| formula | symmetry | system | functional | result | observed |
|---|---|---|---|---|---|
| CoNiGeSi | Pmc21 | - | PET-OMat-S (machine-learned potential) | lowest Γ-point phonon frequency excluding acoustic modes (imaginary reported as negative) 127.8 cm-1 | - |
| sodium chloride (NaCl) | - | slab cut parallel to the (001) plane, about 14 Å thick, with Li for the outermost Na | DFT-LDA | electron affinity (EA) 2.1 eV | - |
| trigonal AlAsGaN | P3m1, no. 156 | - | DFT (PBE) | D(E) averaged from about 0.2 eV below to about 0.2 eV above E_F 0.144 states/eV per atom; ⟨v_F⟩ 4.063 10⁵ m/s | - |
| alpha-LiFeO2-type InLiO2 (110) surface | - | 4.6 Å film | TPSS | calculated band gap 1.2 eV | InLiO2 (I41/amd): optical gap 4.0 eV (from a Tauc plot, at an unstated temperature, by diffuse reflectance, on a powder) |